Relaxed structures from a DFT study of In2O3 (Ia-3) with Ta on 1.56% of the In sites (4.8×10²⁰ cm⁻³); periodic array of neutral dopants, site beside 6 O, at the undoped r2SCAN lattice

They can include metastable forms, forms that only their symmetry keeps from distorting, and reference structures, such as a clean host or a free molecule. Many lattices were held, and may come from another functional.

A doped cell (63 In, 96 O and 1 Ta atoms), relaxed in r2SCAN on the undoped crystal's lattice:
160
Lattice="0 10.1568 10.1568 10.1568 0 10.1568 10.1568 10.1568 0" pbc="T T T"
In 0.003 0.009 0.006
O 8.732 8.829 0.971
O 6.051 6.501 1.349
O 3.734 4.105 1.433
In 7.284 5.085 2.536
In 7.956 10.157 2.539
In 5.079 7.625 2.877
In 10.157 12.694 2.888
O 3.741 6.058 3.649
O 4.113 1.432 3.743
O 6.413 9.189 3.651
O 11.496 11.126 3.652
O 6.056 3.663 3.779
O 9.176 8.703 3.756
O 1.436 3.74 4.114
O 6.522 6.414 4.125
O 8.732 11.484 4.107
In 7.624 2.859 5.042
In 5.076 0.004 5.073
In 5.065 5.094 5.06
In 2.534 7.283 5.075
In 7.593 7.969 5.074
In 10.16 10.148 5.072
In 12.698 12.353 5.077
In 10.156 15.237 5.084
O 6.491 1.404 6.065
O 3.713 3.731 6.052
O 11.584 8.813 6.055
O 6.51 11.491 6.052
O 8.578 6.286 6.198
O 4.121 6.494 6.418
O 6.045 8.737 6.417
O 11.122 11.572 6.417
O 9.184 13.813 6.417
O 9.125 3.711 6.486
O 11.44 6.047 6.508
O 1.351 6.051 6.503
O 8.815 9.11 6.502
O 13.888 11.121 6.5
O 6.509 4.212 6.609
In 5.048 2.511 7.296
In 10.188 7.64 7.298
In 2.885 5.078 7.618
Ta 7.943 5.078 7.618
In 7.28 10.149 7.615
In 12.354 10.159 7.623
In 17.436 10.165 7.62
In 7.952 15.235 7.618
In 10.188 2.517 7.938
In 5.048 7.646 7.939
In 15.233 7.619 7.953
In 10.152 12.695 7.954
O 6.509 5.945 8.626
O 8.815 1.047 8.733
O 11.44 4.11 8.727
O 9.125 6.446 8.749
O 3.732 9.193 8.735
O 13.892 9.184 8.731
O 8.817 11.108 8.724
O 11.508 14.263 8.732
O 0.965 8.741 8.819
O 11.119 8.718 8.84
O 6.046 11.558 8.818
O 16.202 11.577 8.818
O 14.278 13.819 8.817
O 9.184 16.657 8.818
O 8.579 3.871 9.037
O 3.713 6.426 9.183
O 13.798 6.412 9.182
O 6.491 8.753 9.17
O 16.667 8.823 9.183
O 11.58 11.495 9.183
O 8.732 13.887 9.186
In 12.698 2.873 10.167
In 10.184 5.098 10.173
In 15.23 5.079 10.16
In 7.624 7.298 10.193
In 2.541 7.96 10.158
In 12.708 7.962 10.163
In 15.233 10.146 10.16
In 5.076 10.152 10.162
In 10.165 10.169 10.166
In 17.75 12.344 10.161
In 7.614 12.352 10.154
In 12.691 13.031 10.16
In 10.156 15.234 10.151
In 15.222 15.219 10.175
In 7.617 17.435 10.156
O 11.583 6.425 11.127
O 8.744 8.819 11.128
O 3.653 11.492 11.132
O 13.812 11.496 11.123
O 6.5 13.891 11.147
O 16.678 13.899 11.11
O 11.592 16.574 11.121
O 11.11 3.655 11.485
O 8.821 6.043 11.547
O 6.056 6.494 11.456
O 4.113 8.724 11.492
O 14.267 8.731 11.497
O 9.182 11.583 11.498
O 19.333 11.611 11.479
O 11.128 13.814 11.498
O 11.501 9.19 11.584
O 6.419 11.121 11.579
O 16.57 11.124 11.584
O 13.898 14.256 11.586
O 8.823 16.205 11.585
O 11.496 19.345 11.584
In 10.157 17.776 12.347
In 10.172 7.63 12.365
In 5.08 12.695 12.361
In 15.236 12.689 12.358
In 12.357 5.076 12.703
In 2.881 10.157 12.696
In 7.957 10.157 12.696
In 13.042 10.157 12.696
In 12.357 15.237 12.689
In 17.441 15.229 12.699
In 10.172 12.684 13.027
In 15.236 17.775 13.031
O 6.419 9.192 13.813
O 11.501 11.124 13.808
O 8.821 14.271 13.845
O 18.98 14.265 13.807
O 13.891 16.209 13.802
O 11.128 6.5 13.894
O 9.182 8.731 13.894
O 14.267 11.583 13.895
O 16.208 13.812 13.887
O 11.11 16.658 13.907
O 16.656 16.58 14.245
O 13.812 8.818 14.269
O 8.744 11.495 14.264
O 11.583 13.888 14.265
O 13.81 18.978 14.26
In 7.614 7.961 15.238
In 10.165 10.144 15.226
In 15.233 10.167 15.231
In 12.708 12.351 15.229
In 17.774 13.036 15.236
In 10.184 15.215 15.219
In 15.23 15.234 15.232
In 12.698 17.441 15.225
O 11.58 8.818 16.209
O 13.798 13.902 16.21
O 18.888 16.583 16.206
O 11.119 11.595 16.552
O 14.241 16.664 16.571
O 16.203 18.912 16.574
O 8.817 9.205 16.668
O 13.892 11.129 16.661
O 16.567 14.264 16.658
In 10.152 7.618 17.438
In 15.233 12.695 17.439
In 12.354 10.155 17.769
In 13.026 15.235 17.774
O 16.567 16.206 18.891
O 14.241 13.806 18.977
O 11.584 11.501 19.336

A doped cell (63 In, 96 O and 1 Ta atoms), relaxed in r2SCAN on the undoped crystal's lattice:
160
Lattice="0 10.1568 10.1568 10.1568 0 10.1568 10.1568 10.1568 0" pbc="T T T"
Ta 0 0 0
In 5.078 5.078 0
O 8.815 8.896 0.805
O 6.056 6.514 1.333
O 3.74 4.117 1.436
In 7.275 5.087 2.537
In 7.947 10.153 2.566
In 5.065 7.611 2.882
In 10.188 12.707 2.9
O 6.415 9.181 3.65
O 4.117 1.436 3.74
O 6.052 3.66 3.735
O 3.735 6.052 3.66
O 9.18 8.742 3.665
O 11.507 11.118 3.655
O 1.436 3.74 4.117
O 6.497 6.42 4.104
O 8.746 11.502 4.055
In 5.078 0 5.078
In 7.611 2.882 5.065
In 0 5.078 5.078
In 5.076 5.076 5.076
In 10.157 5.078 5.078
In 2.537 7.275 5.087
In 7.605 7.949 5.079
In 5.078 10.157 5.078
In 10.165 10.156 5.076
In 12.704 12.355 5.092
O 8.733 6.42 6.041
O 11.574 8.811 6.045
O 6.514 11.494 6.035
O 6.514 1.333 6.056
O 3.66 3.735 6.052
O 9.181 3.65 6.415
O 4.104 6.497 6.42
O 6.041 8.733 6.42
O 11.126 11.577 6.416
O 9.19 13.804 6.411
O 6.42 4.104 6.497
O 11.494 6.035 6.514
O 1.333 6.056 6.514
O 8.811 9.185 6.467
O 13.903 11.123 6.509
In 5.087 2.537 7.275
In 10.155 7.612 7.277
In 2.882 5.065 7.611
In 7.949 5.079 7.605
In 17.413 10.125 7.607
In 7.277 10.155 7.612
In 12.353 10.154 7.62
In 7.959 15.222 7.609
In 10.153 2.566 7.947
In 5.079 7.605 7.949
In 15.222 7.609 7.959
In 10.16 12.694 7.96
O 11.502 4.055 8.746
O 6.42 6.041 8.733
O 3.665 9.18 8.742
O 13.898 9.187 8.736
O 8.815 11.122 8.728
O 11.503 14.269 8.74
O 8.896 0.805 8.815
O 9.185 6.467 8.811
O 11.122 8.728 8.815
O 6.045 11.574 8.811
O 16.259 11.568 8.811
O 14.278 13.8 8.819
O 9.195 16.658 8.807
O 0.805 8.815 8.896
O 8.742 3.665 9.18
O 3.65 6.415 9.181
O 13.804 6.411 9.19
O 6.467 8.811 9.185
O 16.658 8.807 9.195
O 11.585 11.499 9.191
O 8.736 13.898 9.187
In 10.158 15.238 10.149
In 7.607 17.413 10.125
In 12.707 2.9 10.188
In 5.078 5.078 10.157
In 10.156 5.076 10.165
In 7.612 7.277 10.155
In 2.566 7.947 10.153
In 12.694 7.96 10.16
In 15.238 10.149 10.158
In 5.076 10.165 10.156
In 10.157 10.157 10.157
In 7.62 12.353 10.154
In 17.747 12.366 10.16
In 12.701 13.037 10.158
O 11.577 6.416 11.126
O 8.728 8.815 11.122
O 3.655 11.507 11.118
O 13.846 11.503 11.129
O 6.509 13.903 11.123
O 16.664 13.898 11.133
O 11.572 16.648 11.133
O 19.508 11.498 11.417
O 11.118 3.655 11.507
O 6.035 6.514 11.494
O 4.055 8.746 11.502
O 14.269 8.74 11.503
O 9.191 11.585 11.499
O 11.129 13.846 11.503
O 11.417 19.508 11.498
O 8.811 6.045 11.574
O 11.499 9.191 11.585
O 6.416 11.126 11.577
O 16.648 11.133 11.572
O 13.894 14.273 11.58
O 8.811 16.259 11.568
In 10.154 7.62 12.353
In 5.092 12.704 12.355
In 15.234 12.709 12.364
In 10.16 17.747 12.366
In 12.355 5.092 12.704
In 2.9 10.188 12.707
In 7.96 10.16 12.694
In 13.037 10.158 12.701
In 12.364 15.234 12.709
In 17.432 15.249 12.702
In 10.158 12.701 13.037
In 15.227 17.777 13.039
O 6.411 9.19 13.804
O 11.503 11.129 13.846
O 8.819 14.278 13.8
O 18.98 14.258 13.8
O 13.893 16.21 13.816
O 11.123 6.509 13.903
O 9.187 8.736 13.898
O 14.273 11.58 13.894
O 16.21 13.816 13.893
O 11.133 16.664 13.898
O 13.8 8.819 14.278
O 8.74 11.503 14.269
O 11.58 13.894 14.273
O 16.653 16.578 14.262
O 13.8 18.98 14.258
In 7.609 7.959 15.222
In 10.149 10.158 15.238
In 12.709 12.364 15.234
In 17.777 13.039 15.227
In 15.237 15.237 15.237
In 12.702 17.432 15.249
O 13.816 13.893 16.21
O 18.877 16.573 16.197
O 11.568 8.811 16.259
O 11.133 11.572 16.648
O 14.262 16.653 16.578
O 16.197 18.877 16.573
O 8.807 9.195 16.658
O 13.898 11.133 16.664
O 16.578 14.262 16.653
In 10.125 7.607 17.413
In 15.249 12.702 17.432
In 12.366 10.16 17.747
In 13.039 15.227 17.777
O 16.573 16.197 18.877
O 14.258 13.8 18.98
O 11.498 11.417 19.508
